* Zr2TiNi3PdAs4 (Pm): r2SCAN volume per atom 16.1 Å^3/atom
* La2YMg9 (R-3m): r2SCAN volume per atom 26.7 Å^3/atom
* tetragonal Ca2PdAg (P4/mmm, tetragonal): r2SCAN volume per atom 23.3 Å^3/atom
* hexagonal Ta4InGaC2 (P-6m2, hexagonal): r2SCAN volume per atom 14.8 Å^3/atom
* tetragonal Ca2PdCu3Sb4 (P-4m2, tetragonal): r2SCAN volume per atom 21.8 Å^3/atom
* monoclinic C12H14Cl4CuF2N2 (P21/c, monoclinic): r²SCAN+rVV10 volume per atom 10.8 Å^3/atom
* triclinic Pt2Cu3Zn6 (P1, triclinic): r2SCAN volume per atom 13.3 Å^3/atom
* monoclinic YbGe(PO4)2 (C2/c, monoclinic): r2SCAN volume per atom 11.7 Å^3/atom
* Na3Ce2NpTe6 (C2/m): r²SCAN+rVV10 volume per atom 33.2 Å^3/atom
* monoclinic Y4P2SeS (P2/m, monoclinic): r2SCAN volume per atom 22.8 Å^3/atom
* LiLaPdGe2 (I-4m2): r2SCAN volume per atom 19.4 Å^3/atom
* monoclinic Na3Ac2UTe6 (C2/m, monoclinic): r²SCAN+rVV10 volume per atom 35.2 Å^3/atom
* monoclinic NiSb2F8 (C2/c, monoclinic): r²SCAN+U volume per atom 17.2 Å^3/atom
* NaCmSiO4 (Pnma): r2SCAN volume per atom 14.0 Å^3/atom
* monoclinic Ca4UN4 (C2/m, monoclinic): r2SCAN volume per atom 17.1 Å^3/atom
* tetragonal Ni14SiP (P4/mmm, tetragonal): r2SCAN volume per atom 10.5 Å^3/atom
* tetragonal PtGe4 (P4/nbm, tetragonal): r2SCAN volume per atom 17.9 Å^3/atom
* tetragonal Sc3Ru4Ga (P4/mmm, tetragonal): r2SCAN volume per atom 15.6 Å^3/atom
* triclinic C13H13ClN2OS (P-1, triclinic): r²SCAN+rVV10 volume per atom 10.5 Å^3/atom
* triclinic Cu3Mo2O8(OH)2 (P-1, triclinic): r²SCAN+U volume per atom 12.2 Å^3/atom; vs expt.: volume 12.19 Å³/atom (296 K, diffraction)
* orthorhombic Ho5PdBi2 (Pnma, orthorhombic): r²SCAN+rVV10 volume per atom 27.1 Å^3/atom
* monoclinic Ba3CrTa2O9 (C2/m, monoclinic): r²SCAN+U volume per atom 14.0 Å^3/atom
* orthorhombic Cm3AsSe2 (Immm, orthorhombic): r²SCAN+rVV10 volume per atom 25.2 Å^3/atom
* rhombohedral AuGaS2 (R-3m, rhombohedral): r2SCAN volume per atom 20.2 Å^3/atom